First-principles data

With vdW-DF-cx, we obtain for KCuO in I4/mmm, No. 139 (+3% biaxial strain in the (001) plane) a computed minimum direct energy gap of 1.176 eV.

With rVV10, we obtain for CdAt$_{2}$ in P4$_{2}$/nmc, No. 137 a bulk elastic modulus of 17 GPa.

With rev-vdW-DF2, we obtain for platinum monoboride (PtB) in I4/mmm, No. 139 a near-Fermi-level density of states (DOS, window half-width ≈ 0.2 eV) of 0.096 states/eV per atom.

Calculations on Cs$_{2}$CdGeCl$_{6}$ in Fm$\bar{3}$m, No. 225 with r2SCAN yield an E$_{form}$ of -1.63 eV atom⁻¹.

With HSE06, we obtain for Na$_{5}$Li$_{3}$S$_{4}$ in Pm, No. 6 an ω$_{max}$(Γ) of the simulation cell of 441.2 cm-1.

With r2SCAN, we obtain for BeHg$_{3}$S$_{2}$Se$_{2}$ in Fmm2, No. 42 (+1% biaxial strain in the (001) plane) a lowest Γ-point phonon frequency excluding acoustic modes (imaginary reported as negative) of 22.15 cm-1.

With PBEsol, we obtain for Mg2Sn3 in R-3m (remark: doubtful) a near-Fermi-level density of states (DOS, window half-width ≈ 0.2 eV) of 0.491 states/eV per atom.

Calculations on SnGeO4 in I-4m2 (at 5 GPa) with rigid-ion Morse (force field) yield a volume of 11.4 A^3/atom.

With HSE06, we obtain for Mg$_{4}$LaSi$_{3}$ in P4/mmm, No. 123 an E$_{form}$ of -0.37 eV atom⁻¹.

With SevenNet-0 (machine-learned potential), we obtain for Ga$_{5}$P$_{4}$As in R3m, No. 160 a second-order elastic constant C$_{44}$ of 26.21 GPa, a Poisson's ratio (Voigt–Reuss–Hill average) of 0.320, a Vickers hardness H$_{V}$ from an empirical formula of 4.302 GPa, a speed of sound (longitudinal, polycrystalline) of 5.030 km s⁻¹, a v$_{t}$ (polycrystal) of 2.588 km s⁻¹ and a θ$_{D}$ from the mean sound velocity of 310.9 K.

Calculations on Ba2TlTaO6 in Fm-3m (-0.8% uniaxial strain along [001]) with r2SCAN yield a computed minimum direct energy gap of 3.136 eV.

With PBEsol, we obtain for Pb3CdSe4 in C2/m a bulk elastic modulus of 56 GPa.

With HSE06, we obtain for Co$_{7}$Cu in Fm$\bar{3}$m, No. 225 an E$_{form}$ of -0.11 eV atom⁻¹.

Calculations on InBPSb in R3m, No. 160 with SevenNet-0 (machine-learned potential) (remark: doubtful: it relaxed to a cell whose proportions differ from the given one's by over 8%) yield a Hill-averaged shear modulus G$_{H}$ of 8.53 GPa, a Hill Young's modulus E$_{H}$ of 23.98 GPa, a second-order elastic constant C$_{11}$ of 70.40 GPa, a second-order elastic constant C$_{12}$ of 45.11 GPa, a second-order elastic constant C$_{13}$ of 29.54 GPa and a second-order elastic constant C$_{33}$ of 46.88 GPa.

Calculations on CuAu-ordered copper indium sulfide with LDA yield a second-order elastic constant C$_{33}$ of 105.8 GPa, a second-order elastic constant C$_{44}$ of 38.97 GPa, a Poisson's ratio (Voigt–Reuss–Hill average) of 0.341, a speed of sound (longitudinal, polycrystalline) of 4.936 km s⁻¹, a v$_{t}$ (polycrystal) of 2.423 km s⁻¹ and a θ$_{D}$ from the mean sound velocity of 296.5 K. When CuInS2 (I-42d) is measured, the Debye temperature is 273 K (T -> 0 K).

With RS-DDH, we obtain for ScAlN$_{2}$ in I4$_{1}$/amd, No. 141 (at 8 GPa) a computed bandgap of 1.89 eV.

Calculations on CsRbV$_{2}$N$_{4}$ in F$\bar{4}$3m, No. 216 with vdW-DF3-opt2 yield an E$_{form}$ of -0.97 eV atom⁻¹.

With MACE-MPA-0 (machine-learned potential), we obtain for LiSc2NbO6 in R3 (remark: without LO-TO splitting) a highest-frequency Γ mode without LO–TO splitting of 705 cm-1.

Calculations on LaPdCuZn in R3m, No. 160 with MS1 yield an E$_{form}$ of -0.51 eV atom⁻¹.

Calculations on Ru$_{2}$CuAl$_{3}$ in Cmmm, No. 65 with PBEsol yield a speed of sound (longitudinal, polycrystalline) of 6.662 km s⁻¹, a v$_{t}$ (polycrystal) of 3.752 km s⁻¹ and a θ$_{D}$ from the mean sound velocity of 528.0 K.

With PBEsol, we obtain for CdZn$_{4}$S$_{2}$Te$_{3}$ in R3m, No. 160 (+0.8% biaxial strain in the (10-10) plane) a lowest Γ-point phonon frequency excluding acoustic modes (imaginary reported as negative) of 27.98 cm-1.

With HSE06, we obtain for Fe3Ni in P63/mmc (remark: not the ground state) a near-Fermi-level density of states (DOS, window half-width ≈ 0.2 eV) of 0.467 states/eV per atom, a spin polarization P close to the Fermi level of -46.08 % and a largest atomic spin magnetic moment of 3.255 Bohr magnetons.

Calculations on Heusler YCu2In in Fm-3m with r2SCAN yield a near-Fermi-level density of states (DOS, window half-width ≈ 0.2 eV) of 0.322 states/eV per atom and a Fermi-surface average of v$_{F}$ of 7.181 10⁵ m/s.

With r2SCAN, we obtain for CsCl-type CoFe a near-Fermi-level density of states (DOS, window half-width ≈ 0.2 eV) of 0.339 states/eV per atom, a Fermi-surface average of v$_{F}$ of 6.722 10⁵ m/s, a spin polarization P close to the Fermi level of -23.88 % and a largest atomic spin magnetic moment of 3.096 Bohr magnetons. Experiment gives CoFe (Pm-3m) an ordered moment of 2.9 μB (for Fe, ordered alloy, neutron diffraction and magnetometer).

With PBEsol, we obtain for MgNi$_{3}$S$_{4}$ in P$\bar{4}$3m, No. 215 (+1.5% shear strain between [001] and [110]) (remark: without LO-TO splitting) a highest-frequency Γ mode without LO–TO splitting of 461 cm-1.

With LDA, we obtain for AgPS$_{3}$ in Immm, No. 71 (remark: doubtful: it relaxed to a cell whose proportions differ from the given one's by over 8%) a computed minimum direct energy gap of 0.467 eV.

Calculations on high-pressure clinoenstatite (magnesium metasilicate) (-2.25% biaxial strain in the (001) plane, other dimensions held) with PBEsol (remark: without LO-TO splitting) yield a highest-frequency Γ mode without LO–TO splitting of 1078 cm-1. When unstrained MgSiO3 (R-3) is measured, the highest zone-centre phonon is 802 cm⁻¹ (powder, 293 K, Raman spectroscopy).

With PET-MAD-S 1.6 (machine-learned potential), we obtain for Pb$_{5}$SnTe$_{6}$ in C2/m, No. 12 (+1.5% biaxial strain in the (100) plane) (remark: without LO-TO splitting) a highest-frequency Γ mode without LO–TO splitting of 105 cm-1.

Calculations on Cr3Si-type Ti$_{3}$Pt (+1% biaxial strain in the (111) plane) with r2SCAN (remark: without LO-TO splitting) yield a highest-frequency Γ mode without LO–TO splitting of 306 cm-1.

With PBEsol, we obtain for Hg3SSe2 in P3m1 (on the lattice of Cd3SSe2) a lowest Γ-point phonon frequency excluding acoustic modes (imaginary reported as negative) of 15.19 cm-1.

Calculations on Y$_{3}$PSe$_{2}$ in P$\bar{3}$m1, No. 164 (on the lattice of Y3PS2) with HSE06 yield a near-Fermi-level density of states (DOS, window half-width ≈ 0.2 eV) of 0.297 states/eV per atom.

Calculations on Cu$_{2}$CdSnSe$_{3}$Te in Cm, No. 8 (-1.5% biaxial strain in the (010) plane, other dimensions held) with r2SCAN yield a strain energy E$_{s}$ of 4.848 meV per atom and an average in-plane normal stress (+ tensile, − compressive) of -2.070 GPa.